Simulation summary

C10F8 (space group No. 14) (at 1.5 GPa) was studied in rVV10 (remark: doubtful), where its harmonic mean of the directional hole effective masses equals 4.488 m0.

Within LDA, Ni2In-type Mn2Sn (space group P63/mmc) (spins ferromagnetic) is found to have a calculated band gap of 0.00 eV.

Ga3AlN3P (space group No. 160) (-1.5% biaxial strain in the (0001) plane) was studied in GW (G0W0 from HSE06), where its calculated band gap equals 1.22 eV.

Within r2SCAN, MnPtPdCu (space group F-43m) (remark: not the ground state) is found to have a V/N of 14.1 Å3/atom.

iron (space group No. 225) (+0.5% uniaxial strain along [111]) was studied in PBEsol, where its V/N equals 9.9 Å3/atom. Experimentally, unstrained Fe (Fm-3m) has a volume of 11.58 Å³/atom (diffraction).

MgLa3Ru (space group No. 221) (+1% biaxial strain in the (001) plane) was studied in PBEsol, where its electronic DOS in a window of about ±0.2 eV centered on the Fermi energy equals 0.948 states/eV per atom, its energy difference ΔE with respect to the unstrained lattice equals 1.785 meV atom⁻¹ and its average in-plane stress (σ_xx + σ_yy)/2 (tensile > 0) equals 0.887 GPa.

Zr2PdNi3Al2 (space group P3m1) was studied in PET-OMat-S (machine-learned potential) (remark: without LO-TO splitting), where its top zone-centre optical mode equals 335 1/cm.

SrCd3Al2 (space group No. 191) was studied in r2SCAN+SOC, where its V/N equals 23.5 Å3/atom.

ordered W1.5Mo1.5Ni (space group No. 99) (+1.5% shear strain between [001] and [110]) was studied in EAM (force field), where its energy difference ΔE with respect to the unstrained lattice equals 0.795 meV atom⁻¹ and its shear component of the stress tensor equals 1.076 GPa.

WCo3Ni4 (space group No. 139) was studied in MACE-MPA-0 (machine-learned potential), where its elastic constant C44 equals 137.0 GPa, its ν_H equals 0.284, its polycrystalline longitudinal elastic wave velocity v_l equals 5.949 km/s, its polycrystalline transverse sound velocity equals 3.268 km/s and its Debye temperature from elastic constants equals 480.8 K.

Sc2Bi2TeSe (space group No. 99) was studied in PET-OMAD-S (machine-learned potential), where its wavenumber of the lowest-lying optical phonon at the Brillouin zone centre (negative if imaginary) equals 21.56 1/cm.

cubic Ba2BiTaO6 was studied in r2SCAN, where its V/N equals 16.0 Å3/atom.